C6H4BrN3O4 (P21/c): theory against experiment

Volume. Experiment gives 11.56 Å³/atom (173 K, diffraction). Calculations give 11.03 Å³/atom with r2SCAN+rVV10.